DFT results

According to HSE03, Ge$_{3}$Si$_{3}$N$_{8}$ (space group R3, No. 146) has a computed widest gap near the Fermi level of 4.127 eV and a computed gap between filled and empty levels of 4.127 eV.
At the r2SCAN level, the neutral N vacancy (V$_{N}$) (site 2 of 4) in Ga$_{3}$AlN$_{4}$ (space group P3m1, No. 156) ((0001)-oriented, in-plane biaxial strain of +3%, supercell size 32 atoms) shows a computed widest gap near the Fermi level of 1.854 eV and a computed gap between filled and empty levels of 0.000 eV. Experiment gives Al0.25Ga0.75N (alloy, amorphous) an optical gap of 4.1 eV (film, from transmission cutoff near 300 nm, UV-visible transmission).
At the rev-vdW-DF2 level, Hf$_{2}$ZrS$_{4}$Se$_{2}$ (space group C2/m, No. 12) shows a computed widest gap near the Fermi level of 0.768 eV and a computed gap between filled and empty levels of 0.768 eV.
At the PBEsol level, Sc$_{6}$Ga$_{2}$CN$_{7}$ (space group Cm, No. 8) (long dopant–dopant distance) shows a computed widest gap near the Fermi level of 0.214 eV and a computed gap between filled and empty levels of 0.000 eV.
At the PBE+D3(BJ) level, Teᵢ× in monoclinic BeHgZn₂Te₄ (space group Pm) (32-atom cell) shows a computed widest gap near the Fermi level of 0.936 eV and a computed gap between filled and empty levels of 0.936 eV.
At the LDA level, Al substituting for C (Al$_{C}$) (site 1 of 2) in SnC$_{3}$O$_{8}$ (space group C2, No. 5) (site fraction 1/6) shows a computed widest gap near the Fermi level of 1.889 eV and a computed gap between filled and empty levels of 0.482 eV.
According to HSE06, the neutral Ti vacancy (V$_{Ti}$) (site 1 of 2) in HfZrTi$_{2}$O$_{8}$ (space group Pm, No. 6) (24 atoms per supercell) (remark: doubtful) has a computed widest gap near the Fermi level of 1.985 eV.
According to HSE06, Pb substituting for In (Pb$_{In}$) (site 1 of 4) in In$_{4}$P$_{3}$As (space group P1, No. 1) (site fraction 1/16) has a computed widest gap near the Fermi level of 0.578 eV and a computed gap between filled and empty levels of 0.000 eV.
According to HSE06@PBE, the neutral Te vacancy (V$_{Te}$) in a sheet of InGaSeTe (36 atoms per supercell) has a computed widest gap near the Fermi level of 1.737 eV and a computed gap between filled and empty levels of 1.737 eV.
At the LDA level, a neutral O vacancy (site 4 of 8) in LiGaMo2O8 (space group P-1) (24-atom cell) shows a computed widest gap near the Fermi level of 1.723 eV and a computed gap between filled and empty levels of 1.723 eV.
At the HSEsol level, Al substituting for In (Al$_{In}$) in Sc$_{3}$InN$_{4}$ (space group P2/c, No. 13) (site fraction 1/4) shows a computed widest gap near the Fermi level of 1.931 eV and a computed gap between filled and empty levels of 1.931 eV.
At the r²SCAN+D3(BJ) level, Sb substituting for S (site 2 of 2) in In2SeS (space group Pm) (1 in 8) shows a computed widest gap near the Fermi level of 0.563 eV and a computed gap between filled and empty levels of 0.000 eV.
According to PBE+D3(BJ), P substituting for S (site 1 of 3) in Hf2S3Se (space group P3m1) (1 in 12) has a computed widest gap near the Fermi level of 0.316 eV and a computed gap between filled and empty levels of 0.000 eV.
According to HSE06@PBE, a neutral Al antisite on the Ga site (Al$_{Ga}$) (site 2 of 3) in In$_{2}$Ga$_{3}$AlN$_{6}$ (space group Cm, No. 8) (36 atoms per supercell) has a computed widest gap near the Fermi level of 2.142 eV and a computed gap between filled and empty levels of 2.142 eV.
At the r2SCAN level, neutral interstitial Se (Se$_{i}$) in zinc-blende BeSe (54 atoms per supercell) shows a computed widest gap near the Fermi level of 2.279 eV and a computed gap between filled and empty levels of 2.279 eV. Experiment gives undoped BeSe (adamantine, F-43m) a band gap of 4.3 eV (300 K).
According to HSE06@PBE, the neutral O vacancy (V$_{O}$) (next to 2 Mg and 4 Zn) in MgZn$_{3}$O$_{4}$ (space group Pm$\bar{3}$m, No. 221) (32 atoms per supercell) has a computed widest gap near the Fermi level of 2.187 eV and a computed gap between filled and empty levels of 2.187 eV. Experiment gives Mg0.25Zn0.75O (alloy, wurtzite, P63mc) a band gap of 3.8 eV (film, 300 K, optical absorption).